## cubic BaF$_2$ (Fm$\bar{3}$m, #225), substitutional potassium on the barium site (K$_{Ba}$), 1/8 substitution
PET-OMat-S (machine-learned potential) results
energy of substitution: 6.19 eV

## rock-salt HfC (Fm-3m)
DFT-LDA results
electronic DOS in a window of about ±0.4 eV centered on the Fermi energy: 0.150 states/eV per atom

## KSnAs (P6$_3$mc, #186)
DFT (PBEsol) results
cell volume per atom: 30.8 A^3/atom
experimental value: volume = 31.13 Å³/atom (diffraction)

## GeSb2STe3 (R3m), sheet, 1 layer
rev-vdW-DF2 results
remark: doubtful
electron affinity (EA): 5.11 eV

## (100)-oriented Co$_2$Al$_3$ surface (C2/m, #12), thickness t = 3.7 Å
DFT (PBEsol) results
mean nearest-neighbour (NN) spacing: 2.356 Å
distance between the top and bottom atomic planes of the slab: 2.611 Å
minimum distance between any two atoms: 2.354 Å

## Sb$_2$OS$_2$ (P4/nmm, #129), nanosheet, 2L
MACE-MPA-0+D3(BJ) (machine-learned potential) results
cleavage energy: 0.67 J/m2

## In$_4$GaP$_2$As$_3$ (Imm2, #44)
LAK results
directionally averaged hole effective mass (harmonic mean): 0.172 m_e

## GaVC2 (#186)
DFT (PBEsol) results
lowest optical phonon frequency at Γ (imaginary shown as negative): 79.38 cm^-1